Q: What does r2SCAN+rVV10 give for KTl₂PaI₈ [P2/m]?
A: The computed band-gap energy is 0.80 eV.

Q: What does r2SCAN give for Na3Cr3TiS8 [R-3m]?
A: The atomic volume is 18.9 Å^3/atom.

Q: What does HSE06 give for Cu₂NiMn₃(PO₄)₆ [P1]?
A: The computed band-gap energy is 1.91 eV.

Q: What does r2SCAN give for CaCoN [P4/mmm]?
A: The electron mass m* in the basal (ab) plane is 0.33 m_0 and the electron effective mass along [001] is 1.5 m_0.

Task: estimate the r2SCAN result for TaFe₃ [R3m].
Answer: Bader volume averaged over Ta sites 15.1 Å3 and Bader volume averaged over Fe sites 12.5 Å3

Task: estimate the r2SCAN+rVV10 result for UOI3 [C2/m].
Answer: U 6d orbital occupancy per atom 2.1, uranium 6d band centre (filled states only, valence band top at zero) -3.84 eV, U 5f orbital occupancy per atom 2.7, uranium 5f band centre (filled states only, valence band top at zero) -1.33 eV, O 2p orbital occupancy per atom 4.5 and oxygen 2p band centre (filled states only, valence band top at zero) -4.64 eV

Q: What does r2SCAN give for Ni₂RhCuN [P4/mmm]?
A: The shortest Ni–N bond length is 1.86 Å, the shortest Rh–N bond length is 1.98 Å and the shortest Rh–Cu bond length is 2.63 Å.

Q: What does r2SCAN+rVV10 give for BaSrSb₂As₂ [Pm]?
A: The shear elastic modulus is 23.6 GPa, the Young modulus is 59.3 GPa, the transverse contraction ratio is 0.26, the ρ_calc is 5.63 g/cm³, the bulk modulus is 40.0 GPa and the universal elastic anisotropy index is 0.57.

Q: What does r2SCAN give for Ag6Zn12Al [R-3]?
A: The plasma energy is 4.45 eV, the RMS Fermi velocity is 8.05 ×10⁵ m/s, the ρ·λ is 21.7 ×10⁻¹⁶ Ω m², the lowest free-carrier plasma energy is 4.39 eV, the Drude plasma energy (maximum over directions) is 4.57 eV and the ρ0λ along the best axis is 21.3 ×10⁻¹⁶ Ω m².

Task: estimate the r2SCAN result for Pd₈Pt₂Sn [C2/m].
Answer: elastic stiffness C44 80.0 GPa, elastic stiffness C55 32.0 GPa, elastic stiffness C66 73.2 GPa, elastic stiffness C15 -17.3 GPa, elastic stiffness C25 -7.9 GPa and elastic stiffness C35 20.8 GPa

Task: estimate the r2SCAN+rVV10 result for C₁₀H₂₂N₄O₁₀ [C2].
Answer: atomic volume 8.5 Å^3/atom
When C10H22N4O10 (C2) is measured, the volume is 8.73 Å³/atom (130 K, diffraction).

Q: What does r2SCAN give for MoP₂ [Cmc2₁]?
A: The perceptual lightness L* is 75, the a* coordinate in CIELAB color space is -1, the b* is 1 and the C* value in CIELAB color space is 1.

Task: estimate the r2SCAN result for Zr₆MnAu₂ [P6̄2m].
Answer: formation enthalpy -0.26 eV atom⁻¹

Task: estimate the r2SCAN result for Sr2Pd6AlP [R-3m].
Answer: N(EF) 0.074 per eV per atom

Q: What does r2SCAN+rVV10 give for C₁₆H₂₀O [P1̄]?
A: The m* of holes at 11° from the a-axis is 6.7 m_0, the effective hole mass 11° away from the [111] direction is 19 m_0 and the effective hole mass 12° away from the [011̄] direction is 36 m_0.

Task: estimate the r2SCAN+rVV10 result for CsRbTlBi [Imm2].
Answer: volume-normalized absorption cross section of a small nanosphere in water (400–700 nm) 12 μm²/μm³ and volume-normalized absorption cross section of a small nanosphere in water (700–1350 nm) 6.6 μm²/μm³

Task: estimate the r2SCAN result for Lu₃BiO₃ [C2/m].
Answer: Bi 6p orbital occupancy per atom 3.9, bismuth 6p band centre (filled states only, valence band top at zero) -2.95 eV, O 2p orbital occupancy per atom 4.9 and oxygen 2p band centre (filled states only, valence band top at zero) -6.38 eV

Q: What does r2SCAN + spin-orbit coupling give for CsInGa₂Cl₈ [P3̄]?
A: The spin splitting of the valence band is 0.00 meV, the linear spin-splitting coefficient for holes is 0.00 eV Å, the conduction-band spin splitting is 0.00 meV and the SOC-induced spin-splitting parameter α (conduction band) is 0.00 eV Å.

Q: What does r2SCAN give for Am₃SbO₃ [C2/m]?
A: The atomic volume is 20.2 Å^3/atom.

Q: What does r2SCAN give for ScPd₅Cu₂ [Pbam]?
A: The unscreened Drude plasma energy is 4.11 eV, the minimum principal-axis bare plasma energy ħω_p,min is 3.30 eV, the LSPR quality factor −ε′/ε″ (λ = 633 nm) is 0.30, the percentage of solar radiation absorbed by an opaque slab is 37 %, the visible light transmittance of a 10 nm film is 23 % and the width of the hyperbolic frequency range is 0.00 eV.

Task: estimate the r2SCAN result for Ce₂Tc₃Cu [C2/m].
Answer: Bader volume averaged over Ce sites 18.9 Å3, Bader volume averaged over Tc sites 18.3 Å3 and Bader volume averaged over Cu sites 14.7 Å3

Q: What does r2SCAN give for Hf₂TiPd [P4/mmm]?
A: The shortest Hf–Pd bond length is 2.88 Å and the shortest Hf–Ti bond length is 2.92 Å.

Q: What does HSE06 give for FeHCl₄ [P2₁/m]?
A: The computed smallest valence-to-conduction band separation at the same k-point is 3.29 eV.

Task: estimate the r2SCAN+rVV10 result for NbHBr₆ [P1̄].
Answer: shortest H–Br bond length 1.70 Å and shortest Nb–Br bond length 2.48 Å